D022 NbAl3, +2.4% [001] uniaxial strain | SevenNet-0 (machine-learned potential) | strain energy E_s: 3.859 meV per atom | uniaxial stress (tension positive): 3.237 GPa
Pb2NiF6 (Cmce, no. 64) | PBE+U | largest atomic spin magnetic moment: 1.840 μB
WHf3O8 (P2/m, no. 10) | r²SCAN | theoretical VBM–CBM gap: 0.00 eV
Hf2GeNbO8 (Pmm2) | r²SCAN (remark: doubtful) | near-Fermi-level density of states (DOS, window half-width ≈ 0.4 eV): 0.201 states/eV per atom
Au3Cu3Sn5Sb (P3m1, no. 156) | r²SCAN | formation energy per atom: -0.07 eV atom⁻¹
B2 AlIr | PBE | mean Fermi speed: 4.455 10⁵ m/s
Ta3C2Si (P6_3/mmc, no. 194), (0001) in-plane biaxial strain of -1.5% | r²SCAN | mean atomic volume: 12.7 Å3/atom
Hf2Zr5CN6 (Cm, no. 8) | PET-OMat-S (machine-learned potential) | isotropic shear modulus μ (Hill approximation): 139.2 GPa | aggregate Young's modulus Y (VRH): 349.1 GPa | ν (Hill average): 0.254 | longitudinal wave velocity of the polycrystalline aggregate: 6.893 km/s | isotropic aggregate V_S: 3.960 km/s | Debye temperature derived from elastic moduli: 569.6 K
BiFeS3 (R3m, no. 160), pressurized to 8 GPa | PBE (remark: doubtful) | net spin moment: 0.30 Bohr magnetons per atom
ordered In0.4Ga0.6P (R3m, no. 160), (0001) in-plane biaxial strain of -1.5% | PBEsol | mean atomic volume: 21.7 Å3/atom
InGaNAs (R3m, no. 160) | LDA | second-order elastic constant C33: 188.6 GPa | second-order elastic constant C44: 33.44 GPa | ν (Hill average): 0.317 | Vickers hardness (empirical model): 6.093 GPa | longitudinal wave velocity of the polycrystalline aggregate: 4.957 km/s | isotropic aggregate V_S: 2.564 km/s
SrAgAs (P6_3/mmc, no. 194), -1.2% [1-100] uniaxial strain | LDA | a: 4.404 angstrom | lattice parameter c: 8.197 angstrom | mass density: 6.469 g/cm³ | nearest-neighbor distance averaged over all atoms: 2.781 angstrom | shortest center-to-vertex distance in the As coordination polyhedron: 2.547 angstrom | longest As–neighbour distance in the first coordination sphere: 2.557 angstrom [lab value: unstrained SrAgAs (P63/mmc): a = 4.528, c = 8.294 Å (powder XRD)]
HfGeN2 (C2/m, no. 12) | PET-OMat-S (machine-learned potential) | softest optical mode frequency at q = 0 (negative if unstable): -158.6 1/cm
B2 RhAl | AM05 | near-Fermi-level density of states (DOS, window half-width ≈ 0.2 eV): 0.260 states/eV per atom | isotropic shear modulus μ (Hill approximation): 102.4 GPa | aggregate Young's modulus Y (VRH): 264.5 GPa | second-order elastic constant C11: 314.3 GPa | second-order elastic constant C12: 160.2 GPa | second-order elastic constant C44: 123.8 GPa
MnNiF4 (Cmmm, no. 65) | PBEsol | formation energy per atom: -1.98 eV atom⁻¹
BaAlPb (P-6m2, no. 187) | vdW-DF2 | softest optical mode frequency at q = 0 (negative if unstable): -86.80 1/cm
NaInCl4 (C2/m) | PBE+D3(BJ) (remark: doubtful) | directionally averaged hole effective mass (harmonic mean): 1.553 m_0
Pb2SnSe3 (Fmmm) | PBEsol | theoretical VBM–CBM gap: 0.00 eV [lab value: Pb2SnSe3 (alloy, Fm-3m): band gap = 0.1 eV (film, doped, 2 K, infrared Landau-level magneto-spectroscopy)]
Mg3SSeTe (Imm2, no. 44) | HSE06@PBE | theoretical VBM–CBM gap: 2.74 eV
L12 MnPt3 | PBEsol | mean atomic volume: 14.6 Å3/atom [lab value: volume = 14.83 Å³/atom (diffraction)]
Ge2V2Te5 (P-3m1), P-3m1 order with 29% unlike pairs | rVV10 | mean atomic volume: 27.2 Å3/atom
Al6P5As (P3m1, no. 156) | GFN1-xTB (tight binding) | incompressibility: 69 GPa
Ge2Sb2Te5 (Cm, no. 8) | PBE | formation energy per atom: -0.07 eV atom⁻¹ [lab value: Ge2Sb2Te5 (layered tetradymite-like, P-3m1): formation enthalpy = -96.16 kJ/mol (298 K, silver-saturated, extrapolated from 455-505 K, EMF of galvanic cells)]
SnPb5Ge6 (P-4m2, no. 115) | r²SCAN | mean atomic volume: 31.6 Å3/atom
MgWO4 (Cmcm) | PBEsol | directionally averaged hole effective mass (harmonic mean): 1.422 m_0 | isotropic shear modulus μ (Hill approximation): 41.16 GPa | aggregate Young's modulus Y (VRH): 101.0 GPa | ν (Hill average): 0.227 | longitudinal wave velocity of the polycrystalline aggregate: 4.526 km/s
Fe2Ni3Zn (P4/mmm) | MS2 | near-Fermi-level density of states (DOS, window half-width ≈ 0.4 eV): 0.556 states/eV per atom | near-E_F spin polarization: -40.30 % | largest atomic spin magnetic moment: 2.767 μB
Li2TaVO6 (R3) | HSE06+D3(BJ) | theoretical lowest direct bandgap: 3.957 eV
CuAu-I ordered InGaAs2 (P-4m2), +3% uniaxial strain along [110] | PBEsol | strain energy E_s: 4.136 meV per atom | uniaxial stress (tension positive): 1.837 GPa
HfV2TiO8 (Pm, no. 6), pressurized to 8 GPa | PBEsol | net spin moment: 0.17 Bohr magnetons per atom
HfV2TiSi8 (Cm), +0.5% biaxial strain in the (001) plane | MACE-MPA-0 (machine-learned potential) | strain energy E_s: 0.479 meV per atom | average of the two in-plane principal stresses (tension taken as positive): 1.066 GPa
CoNiSi4 (P4/mmm), -1.5% biaxial strain in the (001) plane | PBEsol | out-of-plane strain normal to (001): 1.847 %
NiSi (Pmmn, no. 59) | PET-OMat-S (machine-learned potential) (remark: without LO-TO splitting) | ω_max(Γ): 412 1/cm [lab value: NiSi (Pnma): highest zone-centre phonon = 398 cm⁻¹ (film, Raman scattering at room temperature)]